Calculated properties

| compound | space group | system | theory | remark | highest optical phonon frequency at Γ [1/cm] | lab value |
|---|---|---|---|---|---|---|
| NiIn6 | P4/mmm | - | DFT-PBEsol | without LO-TO splitting | 173 | - |
| Ga5P2As2Sb | No. 44 | - | DFT-PBEsol | without LO-TO splitting | 345 | - |
| strontium hafnium oxide | No. 74 | - | PET-OMat-S (machine-learned potential) | without LO-TO splitting | 796 | - |
| Ir2Rh3Al5 | No. 123 | - | MACE-MPA-0 (machine-learned potential) | without LO-TO splitting | 381 | - |
| Ge2SeTe | R3m | - | r2SCAN+rVV10 | without LO-TO splitting | 218 | - |
| GaAl3N3As | No. 156 | at the lattice parameters of GaAl3N3Sb | r2SCAN+rVV10 | without LO-TO splitting | 797 | - |
| Hf2InN | R3m | - | PET-OMat-S (machine-learned potential) | without LO-TO splitting | 503 | - |
| AlGa2NAs2 | Imm2 | +0.75% uniaxial strain along [100] | DFT (r2SCAN) | without LO-TO splitting | 469 | - |
| bismuth selenide chloride | No. 160 | - | r2SCAN+D3(BJ) | without LO-TO splitting | 194 | - |
| TiIr5P | No. 123 | - | DFT-PBEsol | without LO-TO splitting | 361 | - |
| Sn4Se2STe | Cmmm | - | DFT-PBEsol | without LO-TO splitting | 160 | - |
| BaIrSiO6 | P312 | - | SevenNet-l3i5 (machine-learned potential) | without LO-TO splitting | 698 | - |
| HfTaInAl | No. 99 | - | DFT-PBEsol | without LO-TO splitting | 326 | - |
| ScTiIrGa | No. 99 | - | hybrid DFT (HSE06) | without LO-TO splitting | 306 | - |
| HgZn4STe4 | No. 160 | uniaxially strained by +1% along [1-100], zero transverse strain | DFT-PBEsol | without LO-TO splitting | 299 | - |
| SrZn2F6 | No. 12 | - | SevenNet-l3i5+D3(BJ) (machine-learned potential) | without LO-TO splitting | 458 | - |
| Ca2MgCo2 | No. 71 | at the lattice parameters of Ca2MgRh2 | SevenNet-0 (machine-learned potential) | doubtful: it relaxed to a cell whose proportions differ from the given one's by over 8%; without LO-TO splitting | 238 | - |
| CdHgZn2S4 | No. 121 | - | PET-OMat-S (machine-learned potential) | without LO-TO splitting | 297 | - |
| delafossite copper indium oxide | No. 166 | shear strain of +2.4% between the [11-20] and [1-100] directions | hybrid DFT (HSE06) | without LO-TO splitting | 676 | unstrained CuInO2 (3-layer polytype, R-3m): highest zone-centre phonon = 678 cm⁻¹ (powder, Raman) |
| Ca2Au2AsBi | No. 156 | - | DFT (r2SCAN) | without LO-TO splitting | 197 | - |
| ZnSiSe3 | No. 148 | - | DFT (LDA) | doubtful: it relaxed to a cell whose proportions differ from the given one's by over 8%; without LO-TO splitting | 420 | - |
| CuAgZn2 | No. 225 | - | AM05 | without LO-TO splitting | 185 | - |
| Ta2Al | No. 194 | - | PET-OMat-S (machine-learned potential) | without LO-TO splitting | 328 | - |
| RbAlIn2I6 | No. 146 | - | DFT-PBEsol | without LO-TO splitting | 223 | - |